{"compound": "ErPdSn", "space_group": "P-62m", "system": "(30-32) surface", "method": "r²SCAN", "γ_surf [J m⁻²]": 1.2}
{"compound": "tetragonal Ti4ZnBi2", "space_group": "No. 140", "method": "r2SCAN+rVV10", "E_form [eV atom⁻¹]": -0.3}
{"compound": "BaSr2MgSi2O8", "space_group": "P-3m1", "method": "G0W0@r2SCAN", "one-shot GW band gap [eV]": 7.93}
{"compound": "monoclinic Cu2InGaTe2Se2", "space_group": "No. 5", "system": "interstitial O atom (O_i)", "method": "r2SCAN+rVV10, against HSE06's band edges", "EA − EV [eV]": 0.35, "trap depth of the deepest defect level, relative to the nearest band edge [eV]": 0.35}
{"compound": "spinel MgRh2O4", "method": "DD-RSH-CAM with spin-orbit coupling", "computed DD-RSH-CAM minimum direct gap minus fundamental gap [eV]": 0.00}
{"compound": "hexagonal silicon dioxide", "space_group": "No. 180", "system": "B on the Si site (B_Si)", "method": "the study of a defect in DD-RSH-CAM (with r2SCAN's lattice and size correction)", "DD-RSH-CAM donor ionization energy [eV]": 8.93, "defect acceptor level above the VBM (DD-RSH-CAM) [eV]": 4.90, "deepest defect level from the nearest band edge (DD-RSH-CAM) [eV]": 4.90}
{"compound": "alpha-sodium trioxovanadate(V)", "method": "HSE", "computed bandgap [eV]": 4.8, "measured": "band gap 3.1 eV (powder, 295 K, diffuse reflectance)"}
{"compound": "orthorhombic Ag2SiSe3", "space_group": "No. 36", "system": "Ga on the Si site (Ga_Si)", "method": "a hydrogen-like model (on r2SCAN+rVV10's band mass)", "remark": "a hydrogen-like estimate", "EA − EV [eV]": 0.11, "trap depth of the deepest defect level, relative to the nearest band edge [eV]": 0.11}
{"compound": "normal spinel magnesium aluminum oxide", "method": "r2SCAN+rVV10", "V/N [Å³/atom]": 9, "measured": "volume 9.42 Å³/atom (diffraction)"}
{"compound": "tetragonal Na4OBr2", "space_group": "No. 139", "method": "r2SCAN+rVV10", "D_calc [g/cm^3]": 3.04, "energy relative to the most stable decomposition products [meV atom⁻¹]": 3, "E_coh [eV atom⁻¹]": 3.11}
{"compound": "orthorhombic Ca5Ga6O14", "space_group": "No. 36", "system": "interstitial H atom (H_i)", "method": "derived from the study of a defect (r2SCAN, against HSE06's band edges), and from the study of self-trapping (r2SCAN, with the carrier's self-interaction removed)", "hole-to-proton replacement energy [eV]": -1.41}
{"compound": "L1₁-ordered PtCu", "system": "(01-12) surface plane", "method": "RPBE", "energy of adsorption of CO (GGA-RPBE) [eV]": -1.52}
{"compound": "Ba16Ag8Sc7AlO32", "space_group": "I4/mmm", "method": "HSE", "computed bandgap [eV]": 3.2}
{"compound": "tetragonal Rb2BaNb2O7", "space_group": "No. 139", "method": "r²SCAN", "D_calc [g/cm^3]": 5.42, "E_coh [eV atom⁻¹]": 5.86}
{"compound": "HgMoO4", "space_group": "C2/c", "system": "(010) surface", "method": "r²SCAN", "γ_surf [J m⁻²]": 0.4}
{"compound": "CaBe2N2", "space_group": "I4/mcm", "system": "neutral N vacancy, N-rich", "method": "r2SCAN+rVV10", "formation energy E_f [eV]": 5.5}
{"compound": "orthorhombic Sc5Sn", "space_group": "No. 63", "system": "(1 0 0) surface plane", "method": "r²SCAN", "γ_surf [J m⁻²]": 1.2}
{"compound": "monoclinic InAl2P3", "space_group": "No. 9", "system": "interstitial Li atom (Li_i)", "method": "the study of a defect (r2SCAN, against HSE06's band edges)", "E_f(defect) at EF = (EV + EC)/2 for the most favorable chemical potentials [eV]": 0.38, "energy to form the interstitial from its elemental reservoir at a mid-gap Fermi level [eV]": -0.60}
{"compound": "Sr2PdGa3", "space_group": "P-6m2", "method": "r²SCAN", "magnetization M [μB/atom]": 0.0}
{"compound": "tetragonal VCuAl2", "space_group": "No. 123", "method": "r²SCAN", "majority-minus-minority spin polarisation of the current [%]": 0.00, "smallest principal value of the plasma frequency tensor [eV]": 3.00, "highest Drude plasma frequency along any direction [eV]": 4.11, "product of bulk resistivity and electron mean free path [10⁻¹⁶ Ω m²]": 19.6, "ρλ figure of merit along the optimum axis [10⁻¹⁶ Ω m²]": 14.2, "product of bulk resistivity and mean free path along the least favourable axis [10⁻¹⁶ Ω m²]": 24.1}
{"compound": "monoclinic Sb2AsSe2", "space_group": "No. 12", "system": "(2 0 -1) surface plane", "method": "r²SCAN", "γ_surf [J m⁻²]": 0.1}
{"compound": "Zr2AlN MAX phase", "method": "the RPA on the rivals' mixture (on r2SCAN's orbitals)", "RPA energy with respect to decomposition products [meV atom⁻¹]": 34}
{"compound": "monoclinic Cu2HgSnSeS3", "space_group": "No. 8", "method": "r2SCAN+rVV10", "V/N [Å³/atom]": 22}
{"compound": "hexagonal HfMn2", "space_group": "No. 194", "system": "(10-12) surface plane", "method": "r²SCAN", "γ_surf [J m⁻²]": 2.2}
{"compound": "tetragonal ScFe4Al8", "space_group": "No. 139", "system": "(1 0 0) surface plane", "method": "RPBE", "adsorption energy of atomic oxygen at the GGA-RPBE level [eV]": -1.748}
{"compound": "monoclinic HgZrS2", "space_group": "No. 12", "method": "HSE06+D3", "computed bandgap [eV]": 0.0}
{"compound": "rhombohedral Sr3Ga2O6", "space_group": "No. 167", "method": "HSE", "computed bandgap [eV]": 4.6}
{"compound": "monoclinic CoAu2O5", "space_group": "No. 5", "method": "r²SCAN", "magnetization M [μB/atom]": 0.1}
{"compound": "tetragonal MgZrBi", "space_group": "No. 129", "method": "r²SCAN", "V/N [Å³/atom]": 24}
{"compound": "triclinic InSn2Ge4Te8", "space_group": "No. 2", "method": "r2SCAN+rVV10", "isolated-layer ionization energy IE (work function if metallic) [eV]": 4.88, "vacuum potential step across an isolated monolayer [eV]": 0.00, "computed band gap increase from bulk to freestanding monolayer [eV]": 0.00, "2D magnetization M2D of a freestanding layer [μB per nm²]": 0, "E_exfol [meV/Å^2]": 20.7}
{"compound": "Y7RhV8O32", "space_group": "I-4", "method": "r2SCANh", "D_calc [g/cm^3]": 4.92, "energy relative to the most stable decomposition products [meV atom⁻¹]": 74}
{"compound": "CaLa2Se4", "space_group": "I-42d", "method": "the study of doping limits (r2SCAN, against HSE06's band edges)", "n-type Fermi-level limit below EC [eV]": 0.03, "p-type Fermi level limit above Ev [eV]": 1.28, "lower of the n-type and p-type doping limits [eV]": 0.03}